Compound, Symmetry, Case, experiment, Method, Remark, Result
W3ZrS7Te, #156, biaxially strained by +1.6% in the (0001) plane, -, DFT-LDA, -, electronic DOS in a window of about ±0.4 eV centered on the Fermi energy 0.174 states/eV per atom
Ca3PbSe4, #139, -, -, WC, -, orientationally averaged effective hole mass (harmonic average) 0.184 m₀
BeHg3S4, #215, -, -, DSH, -, absorption edge at α = 10 μm⁻¹ 2.719 eV; reflectance at 589 nm 24.34 %; refractive index at 589 nm 2.917; k at 589 nm 0.282; refractive index at 193 nm 2.725; k at 193 nm 1.215
W5Se8Te2, #156, -, -, rev-vdW-DF2, doubtful: the cell isn't fully relaxed, mean atomic volume 22 Å³ per atom
Mg2CuGaSe4, #40, -, -, DFT (PBEsol), -, mean atomic volume 24 Å³ per atom
Mg2PN3, Cmc21, "+2.4% uniaxial strain along [010], other dimensions held", -, r2SCAN meta-GGA, -, strain energy 5.323 meV atom⁻¹; uniaxial stress (tension positive) 6.909 GPa
Zr3Pd, #223, -, -, SevenNet-0 (machine-learned potential), -, mean atomic volume 20 Å³ per atom
C15H10O2, #2, at 1 GPa, -, HSE06+D3(BJ), -, lowest zone-center optical phonon frequency (negative if imaginary) 39.97 cm-1
Ag2MgI4, #65, -, -, r2SCAN meta-GGA, -, formation energy from the elements -0.8 eV/atom
Ti2Al3, #139, -, -, DFT (PBEsol), -, lowest zone-center optical phonon frequency (negative if imaginary) 120.9 cm-1
C17H22B10, #2, at 2 GPa, -, PBE0, -, calculated energy band gap 3.3 eV
La2Ni4ZnGa3, #115, -, -, r2SCAN meta-GGA, -, calculated energy band gap 0.0 eV
CaBi2O6, P-31m, -, -, mBJ, -, electron effective mass m* 0.56 m₀
GdMn2Si2, I4/mmm, +1.6% biaxial strain in the (001) plane, "unstrained GdMn2Si2 (tetragonal ThCr2Si2-type, I4/mmm): saturation moment per atom 0.9 μB (5 K, vibrating sample magnetometry)", PBEsol+SOC, -, magnetization M 2.1 μB/atom
C6Br6, #14, biaxially strained by -1.5% in the (100) plane, -, CHGNet 0.3.0+D3(BJ) (machine-learned potential), doubtful: it relaxed to a cell whose proportions differ from the given one's by over 8%, strain energy 0.385 meV atom⁻¹; mean biaxial stress (tension positive) -0.210 GPa
HfPt2S2Se4, #156, at 1.5 GPa, -, HSE06+D3, -, calculated direct band gap 1.365 eV
VCu2Ge, #139, -, -, SevenNet-0 (machine-learned potential), -, mean atomic volume 13 Å³ per atom
HfZrZn12In2, I4/mmm, on the lattice of HfZrPd12In2, -, HSE06 hybrid DFT, -, electronic DOS in a window of about ±0.4 eV centered on the Fermi energy 0.373 states/eV per atom
C12H8AgN5O3, #5, at 4.5 GPa, -, r2SCAN+D3(BJ), doubtful, orientationally averaged effective hole mass (harmonic average) 3.901 m₀
Ga6AsSb5, C222, -, -, DFT (PBEsol), -, calculated energy band gap 0.0 eV
Mg4LaAl3, #123, biaxially strained by -3% in the (100) plane, -, TM, -, mean atomic volume 22 Å³ per atom
PbBiPO6, P312, -, -, LMBJ, -, orientationally averaged effective hole mass (harmonic average) 0.781 m₀
HfVO4, #119, with the lattice vectors of HfSnO4, -, r2SCAN meta-GGA, -, electronic DOS in a window of about ±0.2 eV centered on the Fermi energy 0.663 states/eV per atom; electron spin polarization in an energy window around E_F 100 %; maximum atom-resolved spin moment 1.166 Bohr magnetons
In4SrAs2, #166, with the lattice vectors of Li4SrAs2, -, DFT (PBEsol), -, electronic DOS in a window of about ±0.2 eV centered on the Fermi energy 0.628 states/eV per atom
AgGa5, #140, -, -, HSE06 hybrid DFT, without LO-TO splitting, highest Γ-point phonon frequency 205 cm-1
BaTi2TlO6, #8, -, -, r2SCAN meta-GGA, -, mean atomic volume 16 Å³ per atom
Ta7Mo, #123, -, -, SevenNet-0 (machine-learned potential), -, lowest zone-center optical phonon frequency (negative if imaginary) 61.25 cm-1
Al2ZnSnN4, Pm, on the lattice of Sc2ZnSnN4, -, DFT (PBEsol), -, transverse acoustic velocity v_T in polycrystalline form 4.071 km s⁻¹; Θ_D (elastic) 555.0 K
Pt2Si, P-62m, +2.25% shear strain between [1-100] and [0001], -, PET-OMat-S (machine-learned potential), -, strain energy 1.799 meV atom⁻¹; tangential stress 1.706 GPa
NbNiSi3, #65, -0.8% uniaxial deformation along [001], -, r2SCAN meta-GGA, -, mean atomic volume 14 Å³ per atom
InGa5AsSb5, #156, +2.4% uniaxial deformation along [0001], -, HSE06 hybrid DFT, -, calculated energy band gap 0.4 eV
Hf4TeSe3, #1, -, -, r2SCAN meta-GGA, -, mean atomic volume 20 Å³ per atom